DFT results

[PBEsol+SOC] Al5NAs2Sb2 (space group Cm, monoclinic), at 0.5 gigapascals: density of states within about 0.2 eV of the Fermi level = 0.077 states/eV per atom
[r2SCAN-L] CaYCu2Ga (space group Imm2), on the lattice of CaYIr2Ga: density of states within about 0.2 eV of the Fermi level = 0.586 states/eV per atom
[rSCAN] V3Mo3Sb2 (space group R32, rhombohedral): density of states within about 0.2 eV of the Fermi level = 0.628 states/eV per atom
[GGA-PBEsol] Hg4SrAs2 (space group R-3m, rhombohedral), under uniaxial strain of -1.6% in the [11-20] direction: density of states within about 0.2 eV of the Fermi level = 0.304 states/eV per atom, uniaxial stress, positive in tension = -0.402 GPa
[r2SCAN+rVV10+SOC] Nb6FeBi2 (space group P-62m, hexagonal): density of states within about 0.2 eV of the Fermi level = 0.729 states/eV per atom
[r²SCAN] Mn3N2 (space group I4/mmm, tetragonal): density of states within about 0.2 eV of the Fermi level = 0.615 states/eV per atom, spin polarisation near the Fermi level = 5.37 %, largest spin moment on one atom = 3.013 μB [experiment: ordered moment = 3.4 μB (for Mn, 11 K, neutron powder diffraction)]
[rev-vdW-DF2] ZrV5C4 (space group P3m1, trigonal), in the ZrTi5C4 lattice (remark: doubtful: a control may not isolate what it is meant to, or may not be quite as described): density of states within about 0.2 eV of the Fermi level = 0.796 states/eV per atom
[optB86b-vdW] Sc5PtAg4 (space group P4/mmm, tetragonal) (remark: doubtful): density of states within about 0.2 eV of the Fermi level = 0.867 states/eV per atom